Simulation summary

Compound; Space group; System; Theory; Remark; Result; experiment
Ba1 O11 V6; No. 194; -; PBE+D3; in its own antiferromagnetic order; net magnetization 0.00 μB per atom; -
Cs1 O6 Sc1 Se2; No. 62; -; PBE0; -; calculated band gap Eg 6.65 eV; optical gap 5.2 eV (298 K, UV-vis diffuse reflectance)
Ca1 O6 V2; No. 12; geometry optimized with r2SCAN; LC-ωPBE; -; calculated smallest valence-to-conduction band separation at the same k-point 10.21 eV; -
cubic Laves phase NbCo2; -; -; revPBE; -; net magnetization 0.21 μB per atom; -